Simulation summary

Crystal	Space group	Theory	B$_{0}$ [GPa]	experiment
HfCuTlSe$_{3}$	Cmcm	DFT (r2SCAN)	42	-
Be$_{3}$As$_{2}$Se$_{2}$	I4$_{1}$/amd	DFT (r2SCAN)	78	-
ZnBa$_{2}$F$_{6}$	I4/mmm	DFT (r2SCAN)	67	-
CaN$_{2}$	I4/mmm	DFT (r2SCAN)	87	bulk modulus = 89 GPa (298 K, synchrotron powder XRD in a diamond-anvil cell)
TiTaW2	Fm-3m	DFT (r2SCAN)	228	-
HgGeF$_{6}$	P$\bar{1}$	DFT (r2SCAN)	56	-
AlZnRu$_{2}$Sc$_{4}$	P4/mmm	DFT (r2SCAN)	118	-
Al$_{6}$Tl$_{4}$K$_{4}$Si$_{6}$O$_{24}$ClF	P23	DFT (r2SCAN)	76	-
LaFe6Pd2TlSb24	Fd-3	DFT-PBEsol	97	-
Sr2LaBiAlO4	P4/nmm, no. 129	DFT (r2SCAN)	83	-
FePrN$_{2}$	Cmcm	DFT (r2SCAN)	159	-
Ba2ThTe4	Pbam	r2SCAN+rVV10	33	-
AlPd$_{6}$Ca$_{2}$	Fm$\bar{3}$m	DFT (r2SCAN)	106	-
LaCu2O4	Cmmm	DFT (r2SCAN)	123	-
Mo2OsAl4B2	Cmmm	DFT (r2SCAN)	218	-
Au$_{3}$TlS$_{2}$	P$\bar{3}$m1	DFT-PBEsol	23	-